According to DFT-r2SCAN, B2 ZrRh has a cell volume per atom of 18 Å³/atom. Experimentally, ZrRh (Pm-3m) has a volume of 17.24 Å³/atom (diffraction).

According to optB86b-vdW, ordered W0.75Mo0.25Se2 [P-6m2] has a cell volume per atom of 21 Å³/atom.

At the DFT-r2SCAN level, Hf44TiB90 [Cmmm] shows a cell volume per atom of 10 Å³/atom.

According to DFT-r2SCAN, Hf20Ag3AuSn12 [P-31m] has a cell volume per atom of 21 Å³/atom.

According to DFT-r2SCAN, CuHg2AlTe4 [I-42m] has a cell volume per atom of 31 Å³/atom.

At the r2SCAN+rVV10 level, RaSr3Ti4O12 [I4mm] shows a cell volume per atom of 12 Å³/atom.

According to DFT-r2SCAN, MnP-type platinum silicide has a cell volume per atom of 15 Å³/atom. Measurements on it find a volume of 14.95 Å³/atom (diffraction).

According to DFT-r2SCAN, CuGa7As6Te2 [P-4m2] has a cell volume per atom of 24 Å³/atom.

At the DFT-r2SCAN level, dolomite-type barium titanium borate shows a cell volume per atom of 12 Å³/atom. Experimentally, it has a volume of 11.92 Å³/atom (diffraction).

At the DFT-r2SCAN level, CaAsP2 [P-1] shows a cell volume per atom of 21 Å³/atom.

At the DFT-r2SCAN level, Th3Pd12Hg [P4/mmm] shows a cell volume per atom of 18 Å³/atom.

At the r2SCAN+rVV10 level, MnCr2Se4 [C2/m] shows a cell volume per atom of 20 Å³/atom.

According to r2SCAN+U, CaZn15V16O48 [P1] has a cell volume per atom of 11 Å³/atom.

At the DFT-PBEsol level, LaIrAs [I41md] shows a cell volume per atom of 22 Å³/atom.

At the r2SCAN+rVV10 level, K2NaInAs2 [Ibam] shows a cell volume per atom of 29 Å³/atom. When it is measured, the volume is 29.26 Å³/atom (diffraction).

According to DFT-r2SCAN, Nd4N2S3 [C2/m] has a cell volume per atom of 24 Å³/atom.

According to r2SCAN+U, NaNiIO6 [P312] has a cell volume per atom of 12 Å³/atom.

According to DFT-r2SCAN, VMoAs2 [Pmc21] has a cell volume per atom of 16 Å³/atom.

At the DFT-r2SCAN level, MgGe64 [P-43m] (no spin) shows a cell volume per atom of 23 Å³/atom.

According to r2SCAN+U, α-Sr2VO4 [I4/mmm] has a cell volume per atom of 13 Å³/atom. Experiment gives it a volume of 13.22 Å³/atom (diffraction).

According to DFT-r2SCAN, BST50 (BaSrTi2O6) [P4/mmm] has a cell volume per atom of 12 Å³/atom.

According to DFT-HSE06, Ag4BeGe2S7 [Cc] has a cell volume per atom of 21 Å³/atom.

At the r2SCAN+rVV10 level, Dy3SbO3 [C2/m] shows a cell volume per atom of 18 Å³/atom.

According to DFT-HSE06, TiTaN3 [Pnma] has a cell volume per atom of 10 Å³/atom.

According to DFT-r2SCAN, Co23Rh24AuAs24 [Pm] has a cell volume per atom of 13 Å³/atom.

According to DFT-r2SCAN, Ca8Y7Bi8ZrSe32 [C2/m] has a cell volume per atom of 29 Å³/atom.

According to DFT-r2SCAN, HoAgTe2 [P-421m] has a cell volume per atom of 29 Å³/atom.

According to r2SCAN+rVV10, cadmium(II) chloride (CdCl2) [R-3m] has a cell volume per atom of 25 Å³/atom. Experiment gives it a volume of 24.94 Å³/atom (diffraction).

At the DFT-r2SCAN level, Nb54P [P4/mmm] (no spin) shows a cell volume per atom of 18 Å³/atom.

At the DFT-r2SCAN level, Sc6CoNi2 [Immm] shows a cell volume per atom of 19 Å³/atom.

According to DFT-r2SCAN, SrLaMgNbO6 [Pc] (treated as non-magnetic) has a cell volume per atom of 13 Å³/atom.

At the DFT-HSE06 level, Ag3NSeO3 [R3c] shows a cell volume per atom of 16 Å³/atom.